Calculated properties

C₁₄H₁₄Cl₂HgN₂O [#2] / HSE06+D3 (remark: doubtful) / effective mass of electrons 3.04 m₀
ZnMgSSe [#6], under biaxial strain of -0.8% in the (001) plane / N12 / computed bandgap 2.2 eV
C₆H₃F₃ [#15], at 6 GPa / HSE06+D3(BJ) / computed bandgap 5.2 eV
NaHgSe [C2/m], +2% uniaxial strain along [001] / DFT-PBEsol / d_max from Hg to its first coordination shell 2.612 Å / mean transverse strain ε_trans -0.503 %
NiAl3 [Pmmm], +1.6% biaxial strain in the (001) plane, other dimensions held / PET-OMAD-S (machine-learned potential) (remark: without LO-TO splitting) / highest phonon wavenumber at q = 0 (without LO–TO splitting) 416 1/cm
VMoReSe₅Te [#8], shear strain of +1.8% between the [010] and [100] directions / HSE06+D3 (remark: doubtful: the k-points may have missed a band edge, or a crossing of bands) / computed bandgap 1.2 eV
V₂HfBaO₈ [#164] / optPBE-vdW (remark: doubtful) / hole eff. mass (directional harmonic avg.) 2.201 m₀
TiPt5P [P4/mmm], +3% biaxial strain in the (001) plane / DFT-PBEsol / mean atomic volume 15 A^3/atom
Pb₂SeS [#123] / DFT-PBEsol (remark: doubtful: the gap is so narrow that the bands may be crossed or inverted) / computed bandgap 0.1 eV [experimental value: PbS0.5Se0.5 (alloy, Fm-3m): band gap = 0.33 eV (300 K)]
PbCsI₃ [#63], (001) in-plane biaxial strain of +1.6%, no out-of-plane cell relaxation / DFT-r2SCAN / optical transition energy (median) 5.039 eV / E_strained − E_unstrained 1.969 meV per atom / half-trace of the in-plane stress tensor (compression negative) 0.430 GPa
AsS [#36], at 4.5 GPa / OFR2 / electronic DOS in a window of about ±0.4 eV centered on the Fermi energy 0.354 states/eV per atom
TaHf [#221], under biaxial strain of -2.25% in the (001) plane / DFT-r2SCAN / mean atomic volume 20 A^3/atom
Zn4SSePo2 [I-42m], +3% uniaxial strain along [110], other dimensions held / DFT-HSE06 / computed smallest direct gap 0.794 eV
Fe₄ZrHf [#164], in the HfTiFe₄ lattice / DFT-r2SCAN / electronic DOS in a window of about ±0.4 eV centered on the Fermi energy 0.523 states/eV per atom / DOS spin polarization near EF -0.96 % / Hill-averaged shear modulus GH 97.20 GPa / polycrystalline Young's modulus (Hill) 247.9 GPa / elastic modulus C11 327.3 GPa / elastic modulus C12 113.5 GPa
AgMg₂O₆I [#146], ordered, space group R3, 25% unlike pairs / DFT-PBEsol / mean atomic volume 11 A^3/atom
In₂Ti₅ [#12], uniaxial strain ∥ [001]: -3% / rMS-RPBEl / electronic DOS in a window of about ±0.2 eV centered on the Fermi energy 0.980 states/eV per atom
Al₂CuNiCo [#156] / EAM (force field) / lowest q = 0 optical phonon frequency ν_opt (minus sign if imaginary) 113.4 1/cm
In3GaSe3S [R3m], +1.2% shear strain between [11-20] and [0001] / HSE06+D3(BJ) / computed smallest direct gap 1.288 eV
AlCoLa₃S₇ [#173], FM / MVS / net magnetic moment μ 0.2 Bohr magnetons per atom
rosiaite-type PbSb₂O₆ / DFT (LDA) / hole eff. mass (directional harmonic avg.) 0.674 m₀
HgAuCsS₂ [#67] / DFT-r2SCAN / cell parameter a 6.830 Å / cell parameter along the b axis 13.72 Å / length of lattice vector c 6.308 Å / mass per unit volume 6.681 g/cm³ / average nearest-neighbor distance 2.632 Å
HgSnS₂ [#156] / DFT-r2SCAN (remark: doubtful: the cell is unstable against strain in DFT) / elastic modulus C11 83.36 GPa / elastic modulus C12 23.45 GPa / elastic modulus C13 3.19 GPa / elastic modulus C33 15.45 GPa / elastic modulus C44 -5.70 GPa
BaP2HfO6 [R-3m], on the lattice of BaB2HfO6 / DFT-PBEsol (remark: doubtful: a control may not isolate what it is meant to, or may not be quite as described) / bulk elastic modulus 111 GPa
PbCsBr₃ [#127], uniaxial strain ∥ [001]: -2% / DFT-HSE06 / computed smallest direct gap 2.524 eV / hole eff. mass (directional harmonic avg.) 0.210 m₀ / E_strained − E_unstrained 2.228 meV per atom / σ (uniaxial, tension positive) -0.872 GPa [experimental value: unstrained PbCsBr3 (Pnma): hole mass = 0.26 m_e (angle-resolved photoelectron spectroscopy)]